Calculated properties

At the HSE06 level, Mg2Si [P-62m] (remark: doubtful: it includes the strain energy of another functional's geometry) shows a ΔE_f of -0.11 eV atom⁻¹. In the lab, Mg2Si (Fm-3m) shows a formation enthalpy of -67 kJ/mol, or -0.23 eV/atom.
According to PBEsol+U, Na2NiO2 [P-3m1] (remark: doubtful) has a minimum optical phonon frequency ω_min at the Γ point (imaginary modes negative) of 125.8 cm⁻¹.
At the r2SCAN level, TaPt [Pmma] shows an atomic volume of 16.2 A^3/atom.
According to PBEsol, Be2SSe [I-42d] (at a pressure of 15 GPa) has a calculated bandgap of 2.30 eV.
According to PBEsol, CaLa2ZrO6 [R3] (remark: doubtful) has an orientationally averaged effective hole mass (harmonic average) of 2.245 m_e.
At the HSE06 level, Ir8CoRu [P4/m] shows a ΔE_f of 0.09 eV atom⁻¹.
According to r²SCAN+D3(BJ)-ATM, Ge2N2O [Cmc21] (+3% uniaxial strain along [010]) has a static k value of 7.2.
According to WC, IrGa [P63/mmc] (remark: without LO-TO splitting) has a top zone-centre optical mode of 334 cm⁻¹.
At the HSE06 level, Ca2AlSbO6 [C2/m] shows a ρ_calc of 4.893 g/cm^3, a mean nearest-neighbor separation of 1.999 Å, a cell parameter a of 9.287 Å, a cell parameter along the b axis of 5.387 Å, a lattice parameter c of 5.400 Å and a conventional unit cell angle β of 125.3 °.
According to r2SCAN, MgZnO2 [P4/nmm] (-1.5% [100] uniaxial strain) has an atomic volume of 9.5 A^3/atom.
At the HSE06 level, Mg3Zn4S5Se2 [R3m] (+1.2% shear, axes [0001] and [11-20]) shows a calculated bandgap of 2.95 eV.
According to B3LYP+SOC, CsLiGeF6 [P312] has a calculated smallest direct gap of 8.670 eV.
At the r2SCAN level, La2Fe2MnRhSi4 [C222] (remark: doubtful: the cell isn't fully relaxed) shows a total magnetic moment per atom of 0.75 μB/atom.
According to HSE06, K2MgZnSTe2 [Cm] has a calculated bandgap of 3.04 eV.
At the PBEsol level, Fr5CuO2Te [P4/mmm] shows a second-order elastic constant C33 of 36.64 GPa, a second-order elastic constant C44 of 3.94 GPa, a ν_H of 0.349, an aggregate compressional wave velocity V_P of 2.119 km/s, a polycrystalline shear wave velocity of 1.019 km/s and a Debye temperature (elastic) of 101.2 K.
According to HSE06, ZnGa2SnN4 [I-4] has an effective mass of electrons of 0.15 m_e.
At the PET-OMat-S (machine-learned potential) level, Ba3STe2 [P-3m1] (remark: without LO-TO splitting) shows a top zone-centre optical mode of 178 cm⁻¹.
According to r2SCAN, Ta3In [P4/mmm] has an electronic DOS in a window of about ±0.2 eV centered on the Fermi energy of 0.528 states/eV per atom, a mean magnitude of the group velocity on the Fermi surface of 4.021 10⁵ m/s, a direction-averaged Drude plasma frequency of 3.913 eV, a Drude plasma energy ħω_p along the c axis of 3.103 eV, a mean ρ_0 × λ over crystal directions of 16.55 10⁻¹⁶ Ω m² and a (ρλ)_ab of 14.08 10⁻¹⁶ Ω m².
At the r²SCAN+SOC level, Y4Ir3Pd [P4/mmm] shows an electronic DOS in a window of about ±0.2 eV centered on the Fermi energy of 0.486 states/eV per atom.
At the PET-OMat-S (machine-learned potential) level, V4Ni [C2/m] (+3% biaxial strain in the (001) plane) shows an atomic volume of 13.2 A^3/atom.
According to TASK, InBiO3 [R-3] (at a pressure of 2 GPa) has a calculated bandgap of 2.94 eV.
At the r2SCAN level, La2PdCu3 [Pmm2] shows a cell parameter a of 3.895 Å, a cell parameter along the b axis of 4.289 Å, a lattice parameter c of 7.594 Å, a ρ_calc of 7.524 g/cm^3 and a mean nearest-neighbor separation of 2.692 Å.
At the HSE06 level, BeZnSe2 [I-42d] shows a ρ_calc of 4.857 g/cm^3, a mean nearest-neighbor separation of 2.297 Å, a cell parameter a of 5.447 Å, a lattice parameter c of 10.71 Å and a mean interatomic distance between selenium and its 4 nearest neighbouring atoms of 2.350 Å.
At the HSE06 level, Mg2PbSnS4 [P2/m] shows a calculated smallest direct gap of 1.539 eV and an orientationally averaged effective hole mass (harmonic average) of 0.328 m_e.
At the optPBE-vdW level, Cr2Ir [Fd-3m] shows an atomic volume of 12.5 A^3/atom.
According to TPSS, ZnCo2Ga [Fm-3m] has an atomic volume of 11.4 A^3/atom.
At the r2SCAN level, LaScN2 [R3m] shows a ρ_calc of 5.947 g/cm^3, a mean nearest-neighbor separation of 2.428 Å, a cell parameter a of 3.451 Å, a lattice parameter c of 68.82 Å and an avg. NN distance at the La site (6 neighbors) of 2.563 Å.
At the r²SCAN+rVV10 level, LuSBr [Pmmn] shows a minimum optical phonon frequency ω_min at the Γ point (imaginary modes negative) of 40.61 cm⁻¹.
According to HSE06, Cr3Si [Pm-3n] (-2.4% biaxial strain in the (001) plane) (remark: without LO-TO splitting) has a top zone-centre optical mode of 485 cm⁻¹.
According to r2SCAN, Ga4NPAs2 [P-42m] has a minimum optical phonon frequency ω_min at the Γ point (imaginary modes negative) of 96.55 cm⁻¹.
According to BEEF-vdW, NbS2 [R-3m] (at 1 GPa) has an atomic volume of 20.3 A^3/atom.
According to MACE-MPA-0 (machine-learned potential), Ba3CaAu [Pm-3m] has a minimum optical phonon frequency ω_min at the Γ point (imaginary modes negative) of 39.49 cm⁻¹.